Compound; Symmetry; System; measured; Functional; Remark; Result
AlIn2GaO6; R3, No. 146; -4.5% biaxial strain in the (0001) plane, other dimensions held; -; DFT-PBE; -; "average distance from each atom to its closest neighbor 1.930 angstrom; shortest In–neighbor distance in the first coordination shell 2.035 angstrom; d_max from In to its first coordination shell 2.242 angstrom"
Ta5NbN6; Cm, No. 8; -; -; PET-MAD-S 1.6 (machine-learned potential); -; mean atomic volume 11 Å3/atom
TiPtSi; Pnma, No. 62; +1% biaxial strain in the (010) plane; -; DFT-PBEsol; -; "strain energy 2.901 meV atom⁻¹; average in-plane stress (tensile positive) 3.133 GPa"
SnGeO4; Cmmm, No. 65; +2% biaxial strain in the (001) plane; -; DFT-PBE; -; mean atomic volume 11 Å3/atom
MgSnO2; P3m1, No. 156; -; -; DFT (LDA); -; ΔH_f -1.8 eV/atom
4H-carborundum; -; -; a = 3.08 Å (4H, may contain about 1 at% Al, X-ray diffraction), density 3.21 g/cm³ (4-layer polytype, ceramic, sintered, mixed 4H/6H, powder with 0.6 wt% O); DFT-PBEsol; -; "unit cell dimension a 3.078 angstrom; c 10.08 angstrom; mass density 3.221 g/cm^3; average distance from each atom to its closest neighbor 1.885 angstrom"
Sc3TaO7; C2221, No. 20; -; -; DFT-r2SCAN; -; calculated minimum direct band gap 4.000 eV
Cd2Zn2S3Se; P3m1, No. 156; -; -; DFT-PBE; -; ΔH_f -0.7 eV/atom
RuCoNiSi6; P3m1, No. 156; -; -; r2SCAN+rVV10; -; mean density of states in a window of roughly ±0.2 eV centred on E_F 0.311 states/eV per atom
LiInO2; R-3m; -; -; HSE06@PBE; -; calculated minimum direct band gap 4.004 eV
zinc metasilicate; Ibam, No. 72; -1% uniaxial strain along [010]; unstrained ZnSiO3 (C2/c): volume 11.05 Å³/atom (diffraction); DFT-PBEsol; -; mean atomic volume 14 Å3/atom
In3AlP4; P-43m; +2.4% biaxial strain in the (001) plane; In3AlP4 (alloy, P63mc): band gap 2.05 eV (nanostructure, 300 K, cathodoluminescence); GW (G0W0 from PBEsol); -; calculated band gap E_g 1.4 eV
InAlP2; P-4m2, No. 115; -; Al0.5In0.5P (alloy, F-43m): smallest direct gap 2.69 eV (film, 5 K); PBEsol0; -; calculated band gap E_g 2.9 eV
BaPbZr2O6; Pmm2, No. 25; -; -; DFT-r2SCAN; doubtful: it includes the strain energy of another functional's geometry; ΔH_f -3.2 eV/atom
V4GeSi7; C2, No. 5; -; -; DFT-PBEsol; -; mean atomic volume 13 Å3/atom
TaGe; F-43m; -; -; DFT-r2SCAN; -; "mean density of states in a window of roughly ±0.2 eV centred on E_F 0.698 states/eV per atom; avg. Fermi velocity v_F 4.244 10⁵ m/s"
In2GaAlSb4; P3m1, No. 156; -; -; DFT-PBEsol; -; mean atomic volume 32 Å3/atom
InGa2PSb2; Imm2, No. 44; +2.4% uniaxial strain along [100]; -; DFT-PBE; -; "strain energy 3.675 meV atom⁻¹; uniaxial normal stress (compression negative) 1.676 GPa"
NaCl-type strontium monoselenide; -; -; smallest direct gap 4.47 eV (NaCl type, single crystal, 2 K, direct gap at X point); DFT-HSE06; -; calculated minimum direct band gap 3.688 eV
NbTaCo6; P4/mmm, No. 123; -; -; DFT-PBE; -; ΔH_f -0.2 eV/atom
EuCo3Ag2; P6/mmm; -; -; DFT-PBEsol; -; ΔH_f 0.2 eV/atom
half-Heusler ScNiSb; F-43m; -; -; rev-vdW-DF2; -; bulk modulus 108 GPa
SrPbZr2O6; I-42m, No. 121; -; -; DFT-PBEsol; doubtful; CBM effective mass 0.50 m0
NbSnO4; P2/c, No. 13; -; -; DFT-PBE; -; mean density of states in a window of roughly ±0.4 eV centred on E_F 0.276 states/eV per atom